First-principles data

## (100)-oriented Al2Ga3As5 surface (space group Imm2, no. 44), 4.1 Å film
PBE0@PBE results
calculated Eg: 3.07 eV
experimental value: Al0.40Ga0.60As (alloy, F-43m): band gap 1.92 eV (film, 296 K, band-edge photoluminescence peak energy, composition by AES)

## Ruddlesden-Popper RuBa2O4
PBE results
electronic DOS in a window of about ±0.2 eV centered on the Fermi energy: 0.635 states/eV per atom

## (11-20)-oriented AlGaP2 surface (space group R3m, no. 160), 7.7 Å film
RPBE results
VBM depth below vacuum: 5.54 eV

## tungsten disulphide (WS2) (space group P63/mmc, no. 194), isolated sheet, 3 layers
HSE06@PBE results
VBM depth below vacuum: 5.33 eV
experimental value: WS2 (R3m): ionisation energy 5.74 eV (film, 1 layer)

## TaSn2S3Se3 (space group Cm), sheet, 2 layers
PBE+D3(BJ) results
remark: doubtful
electron work function: 5.43 eV

## Mo2S3Se (space group C2/m, no. 12), isolated sheet, 1 layer
HSE06@PBE results
calculated smallest direct gap: 2.122 eV

## Mo4SSe4Te3 (space group Pm)
rev-vdW-DF2 results
electron band mass: 0.59 m₀

## ZnCd2MgTe4 (space group Cm, no. 8)
HSE06@PBE results
calculated Eg: 1.73 eV

## w-BN (space group P63mc), (11-20) surface, 12.7 Å film
revPBE results
VBM depth below vacuum: 6.56 eV

## AlIn5P5As (space group P3m1, no. 156), cadmium at the aluminum position (Cd_Al), 1 in 4
PBEsol results
ΔE_sub: 1.36 eV

## Sn2S3Te (space group Ima2), Sb substituting for Sn (next to 4 S and 2 Te), 1 in 8
SevenNet-0+D3(BJ) (machine-learned potential) results
ΔE_sub: 0.62 eV

## rutile stannic oxide
revPBE+D3(BJ) results
V/N: 12.5 Å³/atom
experimental value: volume 11.91 Å³/atom (diffraction)